Computed values

In the lab, CrH (P63/mmc) shows a formation enthalpy of -6 kJ/mol (298 to 423 K). We ran DFT (r2SCAN) on hcp chromium(I) hydride and found that its formation energy is 0.04 eV/atom.
When VMoO5 (P4/n) is measured, the band gap is 1.6 eV (photoacoustic spectroscopy). We ran PBE0 on vanadyl molybdate (P4/n) (structure optimized with r2SCAN+rVV10+U) and found that its calculated band-gap energy is 3.93 eV.
When rhodium triarsenide (Im-3) is calculated with revPBE, the elastic tensor component C33 is 212 GPa, the elastic tensor component C44 is 67.9 GPa and the elastic tensor component C66 is 67.9 GPa.
In experiments on Rh2S3 (Pbcn), the band gap is 0.8 eV (orthorhombic, thermal gap). We ran HSEsol on Rh2S3 (Pbcn) and found that its calculated E_g^dir is 1.15 eV.
We ran PBE+D3 on zinc-blende aluminum monophosphide (F-43m) and found that its elastic tensor component C33 is 130 GPa, its elastic tensor component C44 is 61.8 GPa and its elastic tensor component C66 is 61.8 GPa.
Experiment gives Mo3Ga (Pm-3n) a formation enthalpy of -66.4 kJ/mol (powder, high-temperature direct synthesis calorimetry). When A15 Mo3Ga (Pm-3n) is calculated with hybrid DFT (HSE06), the formation energy is -0.18 eV/atom.
In the lab, GdPt (Pnma) shows a net moment of 3.35 μB/atom (at 4.2 K, from the spontaneous magnetisation). When GdPt (Pnma) is calculated with BLYP (remark: in its own antiferromagnetic order), the magnetization M is 0.00 Bohr magnetons per atom.
We ran RPBE on Ca2Mg5Si8O22(OH)2 (C2/m) and found that its high-frequency relative permittivity is 2.69.
We ran HSEsol on antifluorite diberyllium carbide and found that its K_0 is 216 GPa.
We ran r2SCAN, corrected for spin-orbit coupling on Na2CdSnS4 (C2) and found that its calculated band-gap energy is 2.45 eV.
When orthorhombic indium orthovanadate is calculated with HSE06+D3, the calculated E_g^dir is 4.85 eV.
Measurements on Sb2O5 (C2/c) find a formation enthalpy of -971.9 kJ/mol (298 K, Barin thermochemical tables). We ran r2SCANh on antimonic oxide (C2/c) and found that its formation energy is -1.41 eV/atom.
Experiment gives GdNi (Cmcm) a volume of 20.62 Å³/atom (diffraction). When GdNi (Cmcm) is calculated with DFT (PBEsol), the cell volume per atom is 19.4 Å^3/atom.
As measured, Cs4PbBr6 (R-3c) has a highest zone-centre phonon of 126 cm⁻¹ (film, Raman spectroscopy). We ran BLYP on zero-dimensional perovskite tetracesium lead hexabromide (R-3c) (remark: without LO-TO splitting) and found that its maximum zone-center phonon frequency (no LO-TO splitting) is 110 cm-1.
We ran DFT (PBEsol) on CsGeB3O7 (Pna21) and found that its formation energy is -2.30 eV/atom.
Experimentally, Cr2(SO4)3 (R-3) has a volume of 12.30 Å³/atom (diffraction). When chromic sulphate (R-3) is calculated with MS2, the cell volume per atom is 12.4 Å^3/atom.
Measurements on LiCaAlF6 (P-31c) find a volume of 11.57 Å³/atom (diffraction). We ran vdW-DF3-opt2 on lithium calcium aluminium fluoride (P-31c) and found that its cell volume per atom is 11.6 Å^3/atom.
When RuO2 (P42/mnm) is measured, the volume is 10.45 Å³/atom (diffraction). When rutile ruthenia is calculated with DFT (r2SCAN), the cell volume per atom is 10.5 Å^3/atom.
We ran vdW-DF2 on barium copper sulfide fluoride (P4/nmm) and found that its formation energy is -2.25 eV/atom.
As measured, Pd (Fm-3m) has a C44 of 71.73 GPa (fcc, single crystal, 300 K, adiabatic). We ran DFT (r2SCAN) on face-centered cubic palladium and found that its elastic tensor component C33 is 235 GPa, its elastic tensor component C44 is 76.5 GPa and its elastic tensor component C66 is 76.5 GPa.
When Na2SO3 (P-3) is measured, the formation enthalpy is -1100.8 kJ/mol (298 K). We ran revPBE on disodium sulfite (P-3) and found that its formation energy is -1.54 eV/atom.
When V5Ge3 (I4/mcm) is calculated with optB86b-vdW, the magnetization M is 0.00 Bohr magnetons per atom.
When perovskite RbMnF3 (Pm-3m) is calculated with HSEsol, the cell volume per atom is 14.8 Å^3/atom.
We ran BEEF-vdW, with its ensemble's spread on hexagonal erbium disilicide and found that its formation energy is -0.45 eV/atom.